Computed values

With r²SCAN+rVV10, we obtain for the As2Ba4Te (101) surface (space group Pnma, no. 62) (remark: may be polar) a surface energy of 0.64 J/m².

Calculations on Al7Cu3Ga4O18 (space group C2/m, no. 12) with r²SCAN, averaged at 300 K, over all directions yield a mean hole mass of 3.50 mₑ.

With r²SCAN+rVV10, we obtain for CaDy2Se4 (space group P2/m, no. 10) (remark: 4f levels left out) a calculated band gap of 1.43 eV.

Calculations on CaUZr22O24N16 (space group Pm) with r²SCANh yield a volume of 14.4 Å³ per atom.

Calculations on As2BaHgNa2Ra2S2 (space group P-3m1, no. 164) with r2SCAN meta-GGA yield a volume of 32.9 Å³ per atom.

With r²SCANh, we obtain for AlFeLi2O4 (space group C2221, no. 20) a calculated least direct gap of 4.20 eV, a density of 3.06 g/cm³ and an energy above competing phases of 43 meV/atom.

With r2SCAN meta-GGA, we obtain for Na2Se4SiZn (space group I-42m, no. 121) a magnetic moment of 0.00 μB per atom.

Calculations on Ca7F48GeTe8 (space group Imm2, no. 44) with r2SCAN meta-GGA yield a volume of 18.9 Å³ per atom.

As measured, InCl (cubic, P213) has a formation enthalpy of -186.2 kJ/mol (298 K). With r²SCAN+rVV10, we obtain for InCl (indium monochloride) (space group F-43m, no. 216) a formation energy of -0.75 eV per atom.

With HSE06 hybrid DFT, we obtain for beta-Ga2O3 (space group C2/m) a magnetic moment of 0.00 μB per atom.

Calculations on HfMg2O8RhTa (space group C2, no. 5) with HSE06 hybrid DFT yield a formation energy of -2.63 eV per atom.

Calculations on He in an interstitial position (He_i) in N8ScZr6 (space group Fm-3m, no. 225) with r2SCAN meta-GGA yield a change of the cell's net moment with one He atom added of 0.00 μB.

Calculations on Ir2O7Sc2 (space group Fd-3m, no. 227) with r2SCAN meta-GGA yield a magnetic moment of 0.18 μB per atom.

Calculations on MgO (magnesia) (space group Pm-3m, no. 221) with r²SCAN0 yield a magnetic moment of 0.00 μB per atom.

With TASK, we obtain for B6CP6Si (space group R3m, no. 160) a calculated excess of the least direct gap over the band gap in TASK of 1.77 eV.

Calculations on the (100) surface of Bi2Ti4O11 (space group C2/c) with r2SCAN meta-GGA yield an ionization energy of 6.33 eV.

Calculations on Hf6N9Sc8 (space group R-3m, no. 166) with r2SCAN meta-GGA yield a magnetic moment of 0.00 μB per atom.

With r2SCAN meta-GGA, we obtain for AlAs7In6 (space group R3, no. 146) an electronic permittivity by r2SCAN of 11.77.

With DFT (PBEsol), we obtain for C4Cr4U (space group I4/m, no. 87) a density of 8.94 g/cm³, an energy above competing phases of 7 meV/atom and a states at Fermi level of 0.91 per eV per atom.

Calculations on pyrochlore holmium tin oxide with HSE06 hybrid DFT (remark: 4f levels left out) yield a calculated band gap of 4.59 eV.

Calculations on the (0001) surface of CuAlP2Se6 (space group R3) with r²SCAN+D4 yield a surface energy of 0.14 J/m².

With r²SCAN+U, we obtain for MgNi2O4 (space group P2/m) (element: O) an energy of a vacancy of O in a face of 1.32 eV.

With r2SCAN meta-GGA, we obtain for Co3Ni (space group Pm-3n) a largest atomic moment of 1.98 μB, a magnetisation of 1.65 T, a size of the spin polarisation at Fermi level of 74 % and a lead of parallel spins over the best other order of 161 meV per magnetic atom.

Calculations on InO12Te6Ti15Tl2 (space group Amm2, no. 38) with r2SCAN meta-GGA yield an elongation of the equilibrium shape of 1, a flatness of the equilibrium shape of 4.73, a share of the equilibrium shape on its main form of face of 67 %, a mean surface energy of the equilibrium shape of 0.36 J/m², a formation energy of a 5 nm particle of -1.975 eV per atom and a sphericity of the equilibrium shape of 0.63.

With r2SCAN meta-GGA, we obtain for O4PdZr (space group Cmmm, no. 65) a density of 6.15 g/cm³, an energy above competing phases of 85 meV/atom and a cohesive energy of 5.54 eV/atom.

Measurements on InBO3 (R-3c) find a band gap of 5.4 eV (powder). With HSE06 hybrid DFT, we obtain for InBO3 (indium orthoborate) (space group P6322, no. 182) a calculated band gap of 4.25 eV.

With r²SCAN+U+rVV10, we obtain for Cr9Si2O15(CH3)2(BO3) (space group P-3) a calculated least direct gap of 2.98 eV.

With derived from HSE06, and from a hydrogen-like model (on r²SCAN+rVV10's band mass), and from the study of a defect (r²SCAN+rVV10, against HSE06's band edges), we obtain for a substitutional N impurity at the C site (NC) in C3Ca2 (space group C2/m, no. 12) a formation energy of the ionised donor at the conduction-band bottom of 0.92 eV.

Experiment gives CuInO2 (R-3m) a volume of 13.60 Å³/atom (diffraction). With r2SCAN meta-GGA, we obtain for 2H-copper indium oxide (space group P63/mmc, no. 194) a volume of 13.7 Å³ per atom.

With r²SCAN+rVV10, we obtain for Pd2Te7 (space group R-3) a formation energy of -0.20 eV per atom.

With r2SCAN meta-GGA, we obtain for the C4Ga2Sb3Ti8 (0001) surface (space group R3m, no. 160) (slab: large) an adsorption energy of Cl by r2SCAN of -1.13 eV, an adsorption energy of OH by r2SCAN of -2.09 eV and an adsorption energy of Cl less that of OH by r2SCAN of 0.96 eV.

With r2SCAN meta-GGA, we obtain for Ti3Ni3Sb4 (space group I-43d) a volume of 17.4 Å³ per atom.